[PET-OMAD-S (machine-learned potential)] HfTiO4 [I-4m2, #119]: atomic volume = 12.6 Å^3/atom
[DFT-PBEsol] Al3GaP4 [Pm, #6]: atomic volume = 20.4 Å^3/atom
[DFT-PBE] La2Ni2Ga3Al [Cmmm]: atomic volume = 20.1 Å^3/atom
[MACE-MPA-0 (machine-learned potential)] CaMg2Ni3H9 [P-3m1]: atomic volume = 7.9 Å^3/atom
[DFT (LDA)] Ga2PSb [P3m1, #156]: atomic volume = 23.8 Å^3/atom
[MACE-MPA-0 (machine-learned potential)] spinel CdIn2O4 [Fd-3m, #227]: atomic volume = 14.5 Å^3/atom [measured: volume 13.75 Å³/atom (diffraction)]
[MACE-MPA-0 (machine-learned potential)] VNbO4 [Cmmm, #65]: atomic volume = 11.6 Å^3/atom
[DFT-r2SCAN] C14 TaCo2 [P6_3/mmc, #194]: atomic volume = 12.3 Å^3/atom [measured: TaCo2 (Fd-3m): volume 12.59 Å³/atom (diffraction)]